Calculated properties

Compound  Space group  Case  Functional  Remark  Theoretical bandgap energy [eV]  measured
ZnV4Se8  F-43m, no. 216  -  HSE06  -  0.97  -
Au3AsS3  P-3m1, no. 164  -  r2SCAN+rVV10  -  1.29  -
BaNiTe2  Cmcm, no. 63  -  HSE06  -  0.40  -
Mn3Bi2Sb  P63/mmc, no. 194  -  r²SCAN  -  0.00  -
NbWC2  P-6m2  -  r²SCAN  -  0.00  -
Cs2NaZrTeI5  I4, no. 79  start: r²SCAN  GW (G0W0@r2SCAN)  -  3.08  -
(NO2)BiF6  Cmmm, no. 65  -  HSE06  -  5.07  -
HoOs3IrP12  R-3  -  HSE06  4f levels left out  0.22  -
KTeO3  Fm-3m, no. 225  -  HSE06  -  0.54  -
SrIrO3  R-3, no. 148  -  HSE06  -  0.00  SrIrO3 (Pnma): band gap 0 eV (a metal, no gap)
KScS2  R-3m, no. 166  -  HSE06  -  2.79  -
nitrogen(III) fluoride (NF3)  P213, no. 198  -  r2SCAN+rVV10  -  7.56  -